First-principles data

crystal	space group	case	method	remark	result	measured
Na2CO3	C2/m	+3.6% biaxial strain in the (100) plane	MACE-MPA-0 (machine-learned potential)	-	average volume per atom 12.9 Å³ per atom	unstrained Na2CO3 (C2/m): volume 11.56 Å³/atom (295 K, diffraction)
orthorhombic FeGeSi	Fmmm	-1.5% isotropic strain within the (001) plane	PBEsol	-	total magnetic moment per atom 0.00 Bohr magnetons per atom	-
InGaAlN3	Cm	-	PET-OMat-S+D3(BJ) (machine-learned potential)	-	polycrystalline shear modulus in the Voigt-Reuss-Hill approximation 88.44 GPa; Hill Young's modulus EH 224.6 GPa	-
cubic Ba2O6TiZr	Fm-3m	+0.5% [001] uniaxial strain	PBEsol	-	average volume per atom 13.6 Å³ per atom	-
trigonal Cu5Zn	P-3m1	(11-20) biaxial strain, ε∥ = +2.4%, ε⊥ = 0	PBE	-	mean density of states in a window of roughly ±0.2 eV centred on EF 0.292 states/eV per atom	-
monoclinic In4SSe2Te	Cm	-	PBE	-	directional harmonic mean hole mass ⟨1/mh*⟩⁻¹ 0.319 mₑ	-
cubic CdIn4O8Zn	F-43m	-	PBEsol	-	calculated smallest valence-to-conduction band gap at the same k-point 1.102 eV	-
tetragonal Ge3Sn	P-4m2	-	vdW-DF	-	K0 42 GPa	-
tetragonal InN2Sc	P4/mmm	-	WC	doubtful	directional harmonic mean hole mass ⟨1/mh*⟩⁻¹ 0.521 mₑ	-
monoclinic Mo2S8SnTi	C2/m	(001) biaxial strain, ε∥ = +1.6%, ε⊥ = 0	GFN1-xTB (tight binding)	-	mean density of states in a window of roughly ±0.4 eV centred on EF 0.698 states/eV per atom; total energy per atom referenced to zero strain 2.593 meV atom⁻¹; half-trace of the in-plane stress tensor (compression negative) 1.159 GPa	-
rhombohedral B2Ba2HgO6	R-3m	-	HSE06@PBE	-	calculated smallest valence-to-conduction band gap at the same k-point 3.373 eV	-
W (tungsten)	-	-	PBEsol	-	stiffness matrix element C44 146.7 GPa; Poisson's ratio (Voigt–Reuss–Hill average) 0.299; longitudinal wave velocity of the polycrystalline aggregate 5.266 km s⁻¹; isotropic aggregate VS 2.820 km s⁻¹; Debye temperature derived from elastic moduli 375.9 K	C44 151 GPa (bcc, single crystal, 298 K), Poisson's ratio 0.29 (wire), longitudinal speed of sound 5.22 km/s (ultrasonic), transverse speed of sound 2.89 km/s (ultrasonic), Debye temperature 315 K (bcc, calorimetric)